DFT results

Q: What does r²SCAN give for Zr2TiCu [P4/mmm]?
A: The ρ_ph(300 K) in the ab plane is 35.78 uOhm cm, the phonon-induced electrical resistivity in the c direction at 300 K is 68.53 uOhm cm, the λ is 0.427 and the electron mean free path at 300 K is 4.140 nm.

Task: estimate the GGA-PBEsol result for LiAlTe2O8 [C2/m].
Answer: K_0 38 GPa

Task: estimate the r²SCAN result for kesterite Cu2ZnSnSe4 (P = 4.5 GPa).
Answer: mean atomic volume 21.7 Å3/atom
When Cu2ZnSnSe4 (I-42m) at ambient pressure is measured, the volume is 22.93 Å³/atom (diffraction).

Q: What does LDA give for Cu3SbSe4 [P-43m]?
A: The near-Fermi-level density of states (DOS, window half-width ≈ 0.2 eV) is 0.344 states/eV per atom.

Task: estimate the MACE-MPA-0 (machine-learned potential) result for Al4GeO8 [C2/m] (uniaxially strained by +2% along [100], zero transverse strain).
Answer: strain-induced change in total energy 2.608 meV atom⁻¹ and stress along the uniaxial loading direction (positive for tension) 4.103 GPa

Q: What does HSE give for TaNbCN [P-3m1]?
A: The mean atomic volume is 11.2 Å3/atom.

Task: estimate the GAM result for Si2SO3 [C2].
Answer: ε_s 4.9

Task: estimate the PET-OMat-S (machine-learned potential) result for WSnS2Te2 [C2].
Answer: K_0 6 GPa

Q: What does optB88-vdW give for PdNiSi2 [Cm] (remark: doubtful: it includes the strain energy of another functional's geometry)?
A: The E_form is -0.20 eV per atom.

Q: What does PET-OMat-S (machine-learned potential) give for Ba2TaS2Se2 [I4/mmm]?
A: The K_0 is 58 GPa.

Task: estimate the r2SCAN+rVV10 result for BaPb2F6 [Immm].
Answer: m_e* 0.80 m0

Task: estimate the HSE result for RbTlPdF3Br [Pm].
Answer: mean atomic volume 23.9 Å3/atom

Task: estimate the LAK result for TiV2Ru [F-43m].
Answer: mean atomic volume 14.4 Å3/atom

Task: estimate the GGA-PBEsol result for CsGaCl3 [P-1].
Answer: K_0 8 GPa

Q: What does r²SCAN give for Sr3ZnO [Pm-3m] (on the lattice of Ca3ZnO)?
A: The mean distance to the closest neighbouring atom is 2.601 Å and the mean distance between the strontium site and the 2 closest atoms is 2.402 Å.

Q: What does HSE give for Ba2MgCd3Ge4 [C222] (-0.5% biaxial strain in the (001) plane) (remark: doubtful)?
A: The near-Fermi-level density of states (DOS, window half-width ≈ 0.2 eV) is 0.218 states/eV per atom.

Task: estimate the PET-MAD-S 1.6 (machine-learned potential) result for ordered Ga0.75Al0.25N [I-42m] ((001) biaxial strain, ε = -1.2%).
Answer: Tr(κ_L)/3 at 300 K 125.9 W/m-K, κ_lat ⊥ c at 300 K 126.1 W/m-K, κ_ph ∥ c at 300 K 125.6 W/m-K and average κ_L at 300 K (isotopically pure) 138.6 W/m-K

Q: What does rev-vdW-DF2 give for Y3HfN4 [Cmmm]?
A: The calculated band gap is 0.00 eV.

Task: estimate the PET-OMat-S (machine-learned potential) result for In2Al3As3Bi2 [Imm2].
Answer: K_0 47 GPa

Q: What does r2SCAN+SOC give for Mg3CuAg2 [P4/mmm]?
A: The calculated band gap is 0.00 eV.

Task: estimate the WC result for KNa2P [Pmmn] (-0.75% biaxial strain in the (001) plane).
Answer: lowest optical phonon frequency at Γ (imaginary shown as negative) 61.54 cm⁻¹

Q: What does AM05 give for MoZn3 [Pm-3m]?
A: The near-Fermi-level density of states (DOS, window half-width ≈ 0.2 eV) is 0.255 states/eV per atom and the average v_F is 5.164 10⁵ m/s.

Q: What does r²SCAN give for RbGaBr2Cl [P-1]?
A: The average nearest-neighbor distance for bromine atoms is 2.393 Å.

Q: What does HSE give for Zn5S2SeTe2 [R3m]?
A: The calculated band gap is 1.29 eV.

Q: What does PET-MAD-S 1.6 (machine-learned potential) give for Ti2ZnGa [P4/mmm]?
A: The stiffness matrix element C44 is 98.19 GPa, the Poisson's ratio (Hill) is 0.252, the polycrystalline P-wave velocity is 5.635 km/s, the aggregate shear-wave velocity V_S is 3.247 km/s and the Debye temperature Θ_D from the average sound velocity is 432.6 K.

Q: What does rSCAN give for Hg3ZnS2Se2 [Cmm2] (remark: doubtful: it includes the strain energy of another functional's geometry)?
A: The E_form is -0.38 eV per atom.

Task: estimate the ωB97X result for NaLiMgSe2 [P3m1].
Answer: calculated smallest direct gap 7.699 eV

Q: What does HSE give for SrZn5 [P6/mmm] (on the lattice of SrPt5) (remark: without LO-TO splitting)?
A: The maximum zone-center phonon frequency (no LO-TO splitting) is 202 cm⁻¹.

Task: estimate the GGA-PBEsol result for Ca2O2Br3 [C2/m].
Answer: near-Fermi-level density of states (DOS, window half-width ≈ 0.4 eV) 0.445 states/eV per atom, G_VRH 7.13 GPa, VRH-averaged elastic modulus E 18.52 GPa, ω_max(Γ) of the simulation cell 1113 cm⁻¹, Poisson's ratio (Hill) 0.298 and polycrystalline P-wave velocity 2.707 km/s

Task: estimate the HSE result for RbYSeTe [R3m].
Answer: calculated smallest direct gap 3.072 eV

Task: estimate the HSE result for Pd3Rh [Pm-3m] (with the lattice vectors of Pd3Ag) (remark: without LO-TO splitting).
Answer: maximum zone-center phonon frequency (no LO-TO splitting) 197 cm⁻¹

Q: What does rSCAN give for MgBe2ZnS4 [P-42m] ((001) biaxial strain, ε = +2%)?
A: The mean atomic volume is 17.9 Å3/atom.